TiRh2Si (Fmmm) by HISS => N(E) within ~0.4 eV of EF 0.129 states/eV per atom
rhombohedral LaFeO3 (R-3c), +2.4% biaxial strain in the (0001) plane by PBEsol+SOC => N(E) within ~0.2 eV of EF 0.543 states/eV per atom, largest local spin magnetic moment μ_spin 3.333 Bohr magnetons, max. abs. orbital moment on a single atom 0.054 Bohr magnetons [experimental value: unstrained LaFeO3 (Pnma): ordered moment = 4.6 μB (for Fe)]
V2Pd (P4/nmm, tetragonal), at 2 GPa by HSE12s => atomic volume 13.4 Å3/atom
orthorhombic SiS2, uniaxial strain ∥ [010]: -2.25% by PBEsol+D3(BJ) (remark: doubtful: it relaxed to a cell whose proportions differ from the given one's by over 8%) => atomic volume 21.9 Å3/atom [experimental value: unstrained SiS2 (Ibam): volume = 24.96 Å³/atom (diffraction)]
Ti3RuAl3Sn2 (P-62m, hexagonal) by r2SCAN meta-GGA => intrinsic resistivity at 300 K 104.8 μΩ cm
Gd2MnNi2 (Immm, orthorhombic) by MS-B86bl => N(E) within ~0.2 eV of EF 0.857 states/eV per atom, spin polarization ratio near the Fermi energy 27.06 %, largest local spin magnetic moment μ_spin 7.098 Bohr magnetons
BaLaSn2Ge2 (P-3m1, trigonal) by PET-OMat-S (machine-learned potential) => second-order elastic constant C44 30.72 GPa, Hill-averaged Poisson ratio 0.308, longitudinal sound velocity vl (polycrystalline) 3.335 km s⁻¹, transverse elastic wave velocity in the polycrystal 1.755 km s⁻¹, Debye characteristic temperature from elastic data 187.2 K
Pd5Tl (Cmmm) by PET-OMat-S (machine-learned potential) => E_f -0.14 eV atom⁻¹
LiGaSTe (Cc, monoclinic) by DFT (PBEsol) => static dielectric constant κ 9.6
Sn3S4Se2 (C2/m) by r2SCAN+D3(BJ) => minimum first-shell distance around Se 2.678 angstrom, distance from Se to its farthest first-shell neighbor 2.698 angstrom
ZrS2 (P63mc, hexagonal), uniaxial strain ∥ [0001]: +1.2% by HSE06+D3 => cell parameter a 3.661 angstrom, c-axis length 12.28 angstrom, ρ 3.620 g/cc, avg. NN distance rNN 2.557 angstrom, minimum first-shell distance around Zr 2.556 angstrom, distance from Zr to its farthest first-shell neighbor 2.557 angstrom [experimental value: unstrained ZrS2 (hexagonal, P-3m1): density = 3.87 g/cm³]
CaRuRhAs2 (I-4m2) by PET-MAD-S 1.6 (machine-learned potential) => atomic volume 18.5 Å3/atom
HgZn3S2Se2 (P3m1, trigonal) by r2SCAN meta-GGA => harmonic average of the effective mass of holes over crystal directions 0.348 m0
CuAl6Ge2 (P-62m, hexagonal) by PET-OMAD-S (machine-learned potential) => lowest zone-center optical phonon frequency (negative if imaginary) 52.22 cm⁻¹
InGa2BAs4 (R3m) by DFT-LDA => N(E) within ~0.2 eV of EF 0.036 states/eV per atom
CoNi (Pm-3m, cubic) by HSE06 hybrid DFT => E_f -0.05 eV atom⁻¹
KRbSrCd2S4 (Cm, monoclinic) by r2SCAN+D3(BJ)-ATM => average ε∞ 4.067, n_avg (long-wavelength limit, mean over directions) 2.017
Ta2ZrV2N5 (P3m1, trigonal) by PBEsol+DMFT => theoretical band gap 0.00 eV
GaAl3As3Sb (P3m1), +2.4% biaxial strain in the (0001) plane by r2SCAN meta-GGA => atomic volume 25.4 Å3/atom
monoclinic HfO2 (P21/c, monoclinic), at 4 GPa by DFT (PBEsol) => atomic volume 11.0 Å3/atom [experimental value: HfO2 (P21/c) at ambient pressure: volume = 11.53 Å³/atom (diffraction)]
Zn2Sb2O7 (C2/m) by HSEsol => theoretical band gap 3.32 eV
SrCu2O2 (I41/amd, tetragonal), uniaxial strain ∥ [001]: -1% by rigid-ion Morse (force field) (remark: doubtful: it relaxed to a cell whose proportions differ from the given one's by over 8%) => atomic volume 13.6 Å3/atom
Hg3Mg3S5Te (P3m1) by rev-vdW-DF2 => atomic volume 25.9 Å3/atom
AgHfPO5 (C2/c, monoclinic) by HISS => atomic volume 13.1 Å3/atom